CdAl2O4 (No. 227), on the lattice of ZnAl2O4; GGA-PBE; shear modulus (VRH average) 58.34 GPa; VRH-averaged elastic modulus E 163.2 GPa; elastic stiffness coefficient c11 307.8 GPa; elastic stiffness coefficient c12 250.3 GPa; elastic stiffness coefficient c44 93.37 GPa
hexagonal CdTe, started as Cmc21; bond-order (force field); shear modulus (VRH average) 15.79 GPa; VRH-averaged elastic modulus E 41.48 GPa; elastic stiffness coefficient c11 59.36 GPa; elastic stiffness coefficient c12 27.78 GPa; elastic stiffness coefficient c13 23.82 GPa; elastic stiffness coefficient c33 63.66 GPa; vs experiment: CdTe (F-43m): shear modulus = 14.2 GPa; CdTe (zincblende, F-43m): Young's modulus = 37 GPa
In3PAs2 (No. 44); PET-OMAD-S (machine-learned potential); shear modulus (VRH average) 27.09 GPa; VRH-averaged elastic modulus E 70.03 GPa; Poisson's ratio from the Hill-averaged bulk and shear moduli 0.292; empirical-model Hv 4.091 GPa; aggregate compressional wave velocity VP 4.162 km/s; speed of sound (shear waves, polycrystal) 2.254 km/s
Cu4Al3GaO8 (No. 164); MACE-MPA-0 (machine-learned potential); shear modulus (VRH average) 68.76 GPa; VRH-averaged elastic modulus E 180.3 GPa; elastic stiffness coefficient c11 252.7 GPa; elastic stiffness coefficient c12 82.73 GPa; elastic stiffness coefficient c13 86.55 GPa; elastic stiffness coefficient c33 464.6 GPa
cubic perovskite MgTiO3; SevenNet-l3i5+D3(BJ) (machine-learned potential); shear modulus (VRH average) 85.60 GPa; VRH-averaged elastic modulus E 223.1 GPa; elastic stiffness coefficient c11 355.6 GPa; elastic stiffness coefficient c12 105.2 GPa; elastic stiffness coefficient c44 66.08 GPa; Poisson's ratio from the Hill-averaged bulk and shear moduli 0.303
SnSi5 (No. 156); LDA; shear modulus (VRH average) 53.77 GPa; VRH-averaged elastic modulus E 132.8 GPa; elastic stiffness coefficient c11 159.2 GPa; elastic stiffness coefficient c12 49.50 GPa; elastic stiffness coefficient c13 38.95 GPa; elastic stiffness coefficient c33 178.2 GPa
AlAs (No. 205); GGA-PBE; shear modulus (VRH average) 42.40 GPa; VRH-averaged elastic modulus E 104.6 GPa; elastic stiffness coefficient c11 119.6 GPa; elastic stiffness coefficient c12 38.55 GPa; elastic stiffness coefficient c44 43.72 GPa; vs experiment: AlAs (F-43m): shear modulus = 44 GPa, Young's modulus = 116 GPa
MoCo8Ni (P3m1); EAM (force field); shear modulus (VRH average) 34.54 GPa; VRH-averaged elastic modulus E 97.10 GPa; elastic stiffness coefficient c11 212.7 GPa; elastic stiffness coefficient c12 180.6 GPa; elastic stiffness coefficient c13 110.5 GPa; elastic stiffness coefficient c33 312.6 GPa
MnCoPtNi5 (No. 71); PET-OMat-S (machine-learned potential); shear modulus (VRH average) 88.23 GPa; VRH-averaged elastic modulus E 227.7 GPa; Poisson's ratio from the Hill-averaged bulk and shear moduli 0.290; aggregate compressional wave velocity VP 5.300 km/s; speed of sound (shear waves, polycrystal) 2.881 km/s; θD from the mean sound velocity 420.8 K
Fe5Co4Ni (Cmmm); EAM (force field); shear modulus (VRH average) 62.75 GPa; VRH-averaged elastic modulus E 168.2 GPa
LuAgNb4O12 (No. 2); PET-MAD-S 1.6 (machine-learned potential); shear modulus (VRH average) 20.38 GPa; VRH-averaged elastic modulus E 54.70 GPa; Poisson's ratio from the Hill-averaged bulk and shear moduli 0.342; aggregate compressional wave velocity VP 4.341 km/s; speed of sound (shear waves, polycrystal) 2.125 km/s; θD from the mean sound velocity 274.7 K
Al4PAs3 (Pmm2); GFN1-xTB (tight binding); shear modulus (VRH average) 30.48 GPa; VRH-averaged elastic modulus E 79.56 GPa; Poisson's ratio from the Hill-averaged bulk and shear moduli 0.305; empirical-model Hv 4.602 GPa; aggregate compressional wave velocity VP 5.572 km/s; speed of sound (shear waves, polycrystal) 2.950 km/s
inverse perovskite LiBaH3; PBE+D3; shear modulus (VRH average) 40.78 GPa; VRH-averaged elastic modulus E 90.62 GPa; elastic stiffness coefficient c11 89.65 GPa; elastic stiffness coefficient c12 13.41 GPa; elastic stiffness coefficient c44 42.66 GPa
zinc blende HgSe (No. 216); GGA-PBE; shear modulus (VRH average) 13.59 GPa; VRH-averaged elastic modulus E 36.77 GPa; elastic stiffness coefficient c11 51.43 GPa; elastic stiffness coefficient c12 36.99 GPa; elastic stiffness coefficient c44 20.71 GPa; Poisson's ratio from the Hill-averaged bulk and shear moduli 0.353; vs experiment: shear modulus = 14.8 GPa (isotropic average of measured elastic constants), C11 = 59.5 GPa (single crystal, 298 K), C12 = 46.4 GPa (ultrasonic), C44 = 22.7 GPa (zinc blende, 292 K, ultrasound), Poisson's ratio = 0.361 (isotropic average of measured elastic constants)
GeSi5C5Sn (No. 8); MACE-MPA-0 (machine-learned potential); shear modulus (VRH average) 76.60 GPa; VRH-averaged elastic modulus E 196.3 GPa; Poisson's ratio from the Hill-averaged bulk and shear moduli 0.282; empirical-model Hv 11.57 GPa; aggregate compressional wave velocity VP 7.782 km/s; speed of sound (shear waves, polycrystal) 4.290 km/s
Mg3Ag13 (No. 99); PET-OMAD-S (machine-learned potential); shear modulus (VRH average) 38.49 GPa; VRH-averaged elastic modulus E 101.7 GPa; elastic stiffness coefficient c11 128.3 GPa; elastic stiffness coefficient c12 76.11 GPa; elastic stiffness coefficient c13 78.50 GPa; elastic stiffness coefficient c33 128.5 GPa
Zn2CuGeO4 (R3m); SevenNet-0 (machine-learned potential); shear modulus (VRH average) 19.48 GPa; VRH-averaged elastic modulus E 54.96 GPa; Poisson's ratio from the Hill-averaged bulk and shear moduli 0.411; aggregate compressional wave velocity VP 4.844 km/s; speed of sound (shear waves, polycrystal) 1.882 km/s; θD from the mean sound velocity 273.8 K
PbSi5Ge6 (No. 8); MACE-MPA-0 (machine-learned potential); shear modulus (VRH average) 32.55 GPa; VRH-averaged elastic modulus E 83.70 GPa
ZrSSe (No. 156); MACE-MPA-0+D3(BJ) (machine-learned potential); shear modulus (VRH average) 22.56 GPa; VRH-averaged elastic modulus E 55.79 GPa; elastic stiffness coefficient c11 126.9 GPa; elastic stiffness coefficient c12 22.86 GPa; elastic stiffness coefficient c13 8.15 GPa; elastic stiffness coefficient c33 39.23 GPa
S (P3221); LDA (remark: doubtful: it relaxed to a cell whose proportions differ from the given one's by over 8%); shear modulus (VRH average) 13.74 GPa; VRH-averaged elastic modulus E 34.95 GPa; elastic stiffness coefficient c11 24.18 GPa; elastic stiffness coefficient c12 10.17 GPa; elastic stiffness coefficient c13 25.00 GPa; vs experiment: S (Fddd): Young's modulus = 19.5 GPa; S (amorphous, glassy): shear modulus = 2.1 GPa (273 K)
In4PAs2Sb (No. 38); GGA-PBE (remark: doubtful); shear modulus (VRH average) 23.94 GPa; VRH-averaged elastic modulus E 61.30 GPa; Poisson's ratio from the Hill-averaged bulk and shear moduli 0.281; empirical-model Hv 3.614 GPa; aggregate compressional wave velocity VP 3.888 km/s; speed of sound (shear waves, polycrystal) 2.147 km/s
CaZnO2 (No. 141); MACE-MPA-0 (machine-learned potential); shear modulus (VRH average) 60.48 GPa; VRH-averaged elastic modulus E 155.7 GPa; elastic stiffness coefficient c11 177.1 GPa; elastic stiffness coefficient c12 58.32 GPa; elastic stiffness coefficient c13 98.60 GPa; elastic stiffness coefficient c33 283.0 GPa
Mg3Hg3Zn2Se8 (No. 35); PET-OMat-S (machine-learned potential); shear modulus (VRH average) 17.84 GPa; VRH-averaged elastic modulus E 47.37 GPa; Poisson's ratio from the Hill-averaged bulk and shear moduli 0.328; aggregate compressional wave velocity VP 3.579 km/s; speed of sound (shear waves, polycrystal) 1.812 km/s; θD from the mean sound velocity 200.4 K
Pt2Ni2GeSi3 (No. 6); PET-OMat-S (machine-learned potential); shear modulus (VRH average) 62.37 GPa; VRH-averaged elastic modulus E 165.2 GPa